Calculated properties

Calculations on CsRbPdI6 (space group F-43m) with HSEsol yield a formation energy of -0.88 eV per atom.
Calculations on Fe₂ThB₂ (space group I4/mmm, no. 139) with PBE yield a formation energy of -0.43 eV per atom.
Calculations on CoNaCsO₃ (space group Cmcm, no. 63) with r2SCAN+U yield a density of 4.85 g/cm³.
With r2SCAN, we obtain for Fe₂CoSe₄ (space group Pban, no. 50) a theoretical band gap of 0.41 eV.
With r2SCAN, we obtain for MnCuNaS₂ (space group P2₁/m, no. 11) a density of 3.76 g/cm³, an energy above competing phases of 18 meV/atom and a cohesive energy of 3.77 eV/atom.
Calculations on Pd₂MnLu₂ (space group P4/mbm, no. 127) with r2SCAN yield a largest atomic moment of 4.22 μB, a magnetisation of 0.00 T, a size of the spin polarisation at Fermi level of 0.0 % and a lead of parallel spins over the best other order of -87.7 meV per magnetic atom.
Calculations on EuZr(BO3)2 (space group R-3) with r2SCAN (remark: the magnetic order is undecided) yield a magnetic moment of 0.70 μB per atom.
Calculations on SmLiO₂ (space group P2₁/c, no. 14) with HSE06 (remark: 4f levels left out) yield a theoretical band gap of 5.20 eV.
Calculations on LiTbO2 (space group Pnma) with HSE06 (remark: 4f moments left out) yield a magnetic moment of 0.00 μB per atom.
With DD-r2SCANH with spin-orbit coupling, we obtain for Sc₂Sr₃O₅Se (space group P4/mmm, no. 123) a theoretical band gap of 5.04 eV.
Calculations on RbTc2O3F3 (space group Fdd2) with r2SCAN+rVV10 yield a largest altermagnetic splitting of 0.07 eV, a mean altermagnetic splitting of 0.017 eV and a lead of the best altermagnetic order over the best other of 281.6 meV per magnetic atom.
Calculations on Na3Ni11Co3O28 (space group P1) with r2SCAN+rVV10, under hydrostatic pressure yield a bulk modulus under hydrostatic pressure of 59 GPa.
Calculations on (C₂H₆O)(Cl₂) (space group Cm, no. 8) with r2SCAN+D4 yield a formation energy of -0.30 eV per atom.
With r2SCAN, we obtain for potassium trifluoroargentate(II) (KAgF₃) (space group Fd-3m, no. 227) (remark: the magnetic order is undecided) a largest atomic moment of 0.57 μB, a magnetisation of 0.13 T, a size of the spin polarisation at Fermi level of 100 % and a lead of parallel spins over the best other order of 2.9 meV per magnetic atom. When KAgF3 (orthorhombic distorted perovskite, Pnma) is measured, the ordered moment is 0.47 μB (for Ag, 2 K, powder neutron diffraction).
With HSE06, we obtain for AlVO4 (space group I41md) a theoretical band gap of 2.09 eV.
Calculations on Cd₂Li₂O₃ (space group C2/m, no. 12) with r2SCAN yield a formation energy of -1.51 eV per atom.